Task: estimate the MACE-MPA-0 (machine-learned potential) result for CuInNi [I4mm, no. 107].
Answer: atomic volume 14.5 A^3/atom

Task: estimate the DFT-PBEsol result for MgO2Zn [P-6m2, no. 187] (+1% strain applied along the [1-100] axis).
Answer: atomic volume 11.2 A^3/atom

Experiment gives MgTl (Pm-3m) a volume of 23.88 Å³/atom (diffraction).
Task: estimate the PET-OMAD-S (machine-learned potential) result for CsCl-type MgTl.
Answer: atomic volume 23.5 A^3/atom

Q: What does DFT-r2SCAN give for Al2GaN3 [I-4m2, no. 119]?
A: The atomic volume is 10.7 A^3/atom.

Measurements on CdTe (F-43m) at ambient pressure find a volume of 34.01 Å³/atom (diffraction).
Q: What does DFT-PBEsol give for CdTe (at p = 3 GPa)?
A: The atomic volume is 32.2 A^3/atom.

In the lab, BP (F-43m) at ambient pressure shows a volume of 11.77 Å³/atom (diffraction).
Task: estimate the GFN1-xTB (tight binding) result for zinc-blende BP [F-43m, no. 216] (at p = 4 GPa).
Answer: atomic volume 11.7 A^3/atom

Task: estimate the DFT (LDA) result for Cs3F4Rb [Pm-3m, no. 221].
Answer: atomic volume 23.6 A^3/atom

Q: What does PET-OMAD-S (machine-learned potential) give for Cd2STe [R-3m]?
A: The atomic volume is 23.2 A^3/atom.

In experiments on HfO4Si (I41/amd), the volume is 10.73 Å³/atom (diffraction).
Q: What does BLYP give for scheelite-type HfO4Si [I41/a, no. 88]?
A: The atomic volume is 10.2 A^3/atom.

Task: estimate the DFT-PBE result for Al2MgSe4 [Fd-3m, no. 227].
Answer: atomic volume 22.8 A^3/atom

Experiment gives unstrained PdCu3 (Pm-3m) a volume of 12.56 Å³/atom (diffraction).
Task: estimate the DFT-PBEsol result for L12 PdCu3 [Pm-3m] (-0.8% biaxial strain in the (001) plane).
Answer: atomic volume 12.1 A^3/atom

Q: What does PET-OMat-S (machine-learned potential) give for N2SiZn [P3m1, no. 156] (-2% equibiaxial strain in (0001))?
A: The atomic volume is 10.4 A^3/atom.

Task: estimate the DFT-PBEsol result for rock-salt CaSe (+1% equibiaxial strain in (001)).
Answer: atomic volume 25.7 A^3/atom

Q: What does DFT-r2SCAN give for CTiZr [R3m, no. 160]?
A: The atomic volume is 15.2 A^3/atom.

Q: What does PET-OMat-S (machine-learned potential) give for AlBaGe [I41md, no. 109]?
A: The atomic volume is 28.5 A^3/atom.

Task: estimate the DFT-r2SCAN result for LuNi2Ga2 [I4/mmm].
Answer: atomic volume 15.6 A^3/atom

Experimentally, ClK (Fm-3m) has a volume of 31.15 Å³/atom (diffraction).
Task: estimate the DFT-PBEsol result for ClK.
Answer: atomic volume 30.5 A^3/atom

As measured, LuRbS2 (R-3m) has a volume of 26.25 Å³/atom (293 K, diffraction).
Task: estimate the optB88-vdW result for LuRbS2 [R-3m, no. 166].
Answer: atomic volume 26.2 A^3/atom

Q: What does DFT-PBE give for AuCuInSn [P3m1, no. 156]?
A: The atomic volume is 21.2 A^3/atom.

Q: What does PET-MAD-S 1.6 (machine-learned potential) give for N4NbTaZr2 [P-6m2, no. 187]?
A: The atomic volume is 11.3 A^3/atom.

As measured, Na2Au (I4/mcm) has a volume of 25.31 Å³/atom (diffraction).
Q: What does DFT-r2SCAN give for Na2Au [I4/mcm]?
A: The atomic volume is 24.9 A^3/atom.

Experimentally, OsP2 (Pnnm) has a volume of 14.64 Å³/atom (diffraction).
Task: estimate the DFT-PBE result for marcasite-type OsP2 [Pnnm].
Answer: atomic volume 14.9 A^3/atom

Task: estimate the DFT-PBEsol result for AsCdK [P4/nmm, no. 129].
Answer: atomic volume 26.8 A^3/atom

As measured, unstrained MgMoN2 (P63/mmc) has a volume of 9.68 Å³/atom (298 K, diffraction).
Task: estimate the PET-MAD-S 1.6 (machine-learned potential) result for MgMoN2 [P63/mmc, no. 194] (-1% equibiaxial strain in (0001)).
Answer: atomic volume 9.5 A^3/atom